Calculated properties

hexagonal ScMg6AlB4 (P-6m2, No. 187)
functional: r2SCAN
formation energy from the elements: -0.25 eV/atom

tetragonal CsRb4SbTe (P4/mmm, No. 123)
functional: r2SCAN+rVV10
formation energy from the elements: -0.82 eV/atom

1H-CaAlSi (P-6m2, No. 187)
functional: r2SCAN+rVV10
formation energy from the elements: -0.45 eV/atom

trigonal KInMo2O8 (P-3m1, No. 164)
functional: r2SCAN
formation energy from the elements: -2.13 eV/atom

Cu2ZnSiTe4 (Amm2)
functional: r2SCAN+rVV10
formation energy from the elements: -0.15 eV/atom

tetragonal Hf2Ga (I4/mcm, No. 140)
functional: r2SCAN
formation energy from the elements: -0.47 eV/atom

Zr3Hg (Pm-3m)
functional: r2SCAN
formation energy from the elements: -0.15 eV/atom

tetragonal TlTe (I4/mcm, No. 140)
functional: r2SCAN+rVV10
formation energy from the elements: -0.28 eV/atom
observed: formation enthalpy -45 kJ/mol, or -0.233 eV per atom (at 298 K, by electromotive force measurements)